Simulation summary

* Cu$_{2}$InAlS$_{4}$ (I$\bar{4}$2m, #121): r²SCAN bulk modulus B 81 GPa
* Ba$_{2}$Mo$_{3}$O$_{10}$ (C2/m, #12): r2SCAN+U ρ$_{calc}$ 5.88 g/cm^3, decomposition energy (negative if stable) 90 meV atom⁻¹
* Lu2MgSe4 (Fd-3m), (100) surface: r2SCAN+rVV10 E$_{surf}$ 0.70 J/m^2
* Ir$_{3}$Zn (Imm2, #44): r²SCAN ρ$_{calc}$ 18.99 g/cm^3, decomposition energy (negative if stable) -2 meV atom⁻¹, cohesive energy per atom 5.83 eV atom⁻¹, N(E$_{F}$) 0.44 per eV per atom
* Cs$_{2}$SnSe$_{3}$ (C2/m, #12): Boltzmann equation in r2SCAN proportion of κ$_{L}$ due to wave-like phonon tunnelling at 300 K (Boltzmann equation, r2SCAN) 34.05 %, κ$_{L}$ anisotropy (max/min) at 300 K from the r²SCAN phonon BTE 1.67, κ$_{lat}$ along the lowest-conductivity axis (T = 300 K, BTE, r²SCAN) 0.21 W/m-K, mean relative phonon linewidth at 300 K (BTE, r2SCAN) 7.82 %, Tr(κ$_{L}$)/3 at 300 K from DFT (r2SCAN) and the Boltzmann transport equation 0.29 W/m-K
* Ca$_{3}$SnF$_{2}$(110) (Cmcm, #63): r²SCAN E$_{surf}$ 0.65 J/m^2
* Ba$_{3}$Sr$_{4}$O$_{7}$ (Immm, #71): harmonic phonons in HSE06 (as a correction to r2SCAN's) HSE06 rms displacement of Ba along one axis at 298 K 0.087 Å, Ba phonon band center from HSE06 105 cm-1
* MgFeCrO$_{4}$ (P4$_{1}$22, #91): r2SCAN+U enthalpy of formation -2.37 eV atom⁻¹
* ternary skutterudite Ge3Ir2S3 (R-3): r²SCAN r2SCAN Boltzmann-transport lattice thermal conductivity κ$_{l}$ along the best-conducting direction at 300 K 14.63 W/m-K
* Ga$_{7}$BN$_{8}$ (Cm, #8): r2SCAN with the gap of HSE06, with independent particles imaginary part of the film's refractive index at 248 nm 0.25, thin-film refractive index (n) at λ = 248 nm 2.56
* Tl2MgSnS4 (I-42m): r²SCAN magnetic moment per atom 0.00 Bohr magnetons per atom
* CaAl$_{2}$S$_{4}$ (calcium thioaluminate) (Fddd, #70): r2SCANh calculated min. direct gap 4.68 eV, ρ$_{calc}$ 2.41 g/cm^3, decomposition energy (negative if stable) -49 meV atom⁻¹; vs expt.: optical gap 4.83 eV (at 13 K, by optical absorption, on a single crystal)